When PbFCl-type barium chloride fluoride is calculated with MS2, the computed energy band gap is 5.9 eV.

When Eu₂ZnGe₂OS₆ (P-42₁m) is calculated with AM05 (remark: in its own antiferromagnetic order), the magnetic moment per atom is 0.0 μ_B/atom.

Measurements on Ba2YGaTe5 (Cmc21) find a = 4.441, b = 20.035, c = 14.053 Å (153 K, diffraction, on the paper's own axes). We ran PBE+D3 on Ba₂YGaTe₅ (Cmc2₁) and found that its a-axis length is 4.448 Å, its b-axis lattice constant is 19.973 Å and its cell parameter along the c axis is 13.951 Å.

As measured, CeVO4 (I41/amd) has a band gap of 1.8 eV (powder, diffuse reflectance). We ran r²SCAN0 on wakefieldite (cerium orthovanadate) and found that its computed energy band gap is 3.3 eV.